First-principles data

Formula, Symmetry, System, Functional, Remark, Result, measured
(11-20) HgMgSeTe surface, #160, 13.5 Å film, PBEsol, -, theoretical energy band gap 0.9 eV, -
Co2C (dicobalt carbide), #58, -, PET-OMat-S (machine-learned potential), -, volume 9 A^3/atom, volume 9.38 Å³/atom (diffraction)
Al2S3 (aluminium sulfide), #167, "(10-10) slab, 5.2 Å film", PBEsol, -, ionization potential 6.7 eV, -
SnGeCSi5, #1, "Al_Ge, 1 in 4", PBEsol, -, energy of substitution 0.2 eV, -
(11-20) InGaAl3As5 surface, #160, 6.2 Å film, PW91, -, ionization potential 5.2 eV, -
(10-11) Y2TeO6 surface, #148, 19.5 Å film, PBEsol, -, ionization potential 6.0 eV, -
Te4Se5, P1, -, revPBE, -, theoretical energy band gap 0.6 eV, -
(100) Sr2PdO3 surface, #71, 3.6 Å film, r2SCAN, -, EA 0.9 eV, -
berndtite (tin disulfide), #164, "freestanding sheet, 3 layers", HSE06@PBE, -, ionization potential 7.2 eV, "SnS2 (P-3m1): ionisation energy 6.44 eV (single crystal, 300 K, slight surface contamination, possible band bending, XPS)"
Ni2Ge3, #164, -, PBE, -, lowest zone-centre optic mode frequency (negative when imaginary) 64.37 cm-1, -
TaMo, -, "(010)-oriented film, about 14 Å thick ({110} on the underlying cubic axes), with Ti for the outermost Ta", PBEsol, -, work function Φ 4.6 eV, -
rock-salt lithium bromide, #225, -, HSE06@PBE, -, theoretical largest Eg near the Fermi energy 6.288 eV; theoretical energy gap between occupied and unoccupied states 6.288 eV, "band gap 7.6 eV (rock salt, mostly low-temperature values)"
Ni2HfTiO6, #146, "Cr_Ni (site 1 of 2), 1 in 8", PBEsol, -, lattice parameter a 5.141 Å; unit cell dimension c 13.63 Å; average distance from the dopant site to its 6 nearest neighbors 1.999 Å; change in average atomic volume 0.274 %, -
NaAlO2, Pna21, "(010) surface, 3.5 Å film", SCAN, -, theoretical lowest direct bandgap 3.053 eV, -
Fe2GeSi, P21, -, PBE, -, average DOS within approximately ±0.2 eV of the Fermi level 0.840 states/eV per atom; spin polarization near EF -66.89 %; largest atomic spin magnetic moment 1.100 μ_B, -
Mg2AlInP2O10, P21, "neutral O vacancy (site 5 of 10), 32-atom cell", HSE06@PBE, -, theoretical largest Eg near the Fermi energy 4.869 eV; theoretical energy gap between occupied and unoccupied states 4.869 eV, -
TaNbN, P4/nmm, "(100) surface, 4.7 Å film", r2SCAN, -, average DOS within approximately ±0.2 eV of the Fermi level 0.744 states/eV per atom, -
(100) Ge2Si surface, #74, "5.9 Å film, hydrogen-capped", revPBE, doubtful: it includes the strain energy of another functional's geometry, surface energy referenced to the bulk and molecular H2 0.292 J/m², -
(11-20) CuZnSTe surface, #160, 7.6 Å film, PBEsol, -, EA 5.0 eV, -
HfO2 (hafnia), #137, "(100) slab, 12.6 Å film", HSE06@PBE, -, theoretical energy band gap 5.2 eV, bulk HfO2 (amorphous): band gap 5.7 eV (electron energy loss spectroscopy)
GeO2 (germania), -, "(001)-oriented film, about 7 Å thick", SCAN, -, ionization potential 7.5 eV, -
BaC2N2S2, #15, "neutral Va_N, 28-atom cell, from the pure elements", rSCAN, doubtful: it includes the strain energy of another functional's geometry, formation energy E_f 3.6 eV, -
GaAlAsSb, Pmm2, "Fe substituting for Ga, 12.5% Fe", HSE06, "doubtful: the k-mesh, or the interpolation on it, may be too coarse", total spin magnetic moment of the cell 3 μ_B, -
TiCuAl4, #139, "Zn_Cu, 1 in 4", LDA, doubtful, average DOS within approximately ±0.4 eV of the Fermi level 0.704 states/eV per atom, -